Calculated properties

When Hf3ZrS8 (space group P-4m2) is calculated with SevenNet-0 (machine-learned potential) (remark: without LO-TO splitting), the highest zone-center phonon frequency is 329 cm⁻¹.
We ran Tersoff (force field) on trigonal GeSi$_3$ (space group P3m1) ((10$\bar{1}$0) in-plane biaxial strain of +1%) (remark: without LO-TO splitting) and found that its highest zone-center phonon frequency is 512 cm⁻¹. As measured, Si0.75Ge0.25 (diamond-type random alloy, Fd-3m) has a highest zone-centre phonon of 502 cm⁻¹ (film, 300 K, Raman scattering).
We ran PBE on hexagonal-diamond Ge (space group P63/mmc) (remark: without LO-TO splitting) and found that its highest zone-center phonon frequency is 279 cm⁻¹. In experiments on it, the highest zone-centre phonon is 299 cm⁻¹ (4-layer polytype, powder, Raman).
When cubic silver(I) selenide (Ag$_2$Se) (space group Fm$\bar{3}$m) is calculated with PBE (remark: without LO-TO splitting), the highest zone-center phonon frequency is 68 cm⁻¹.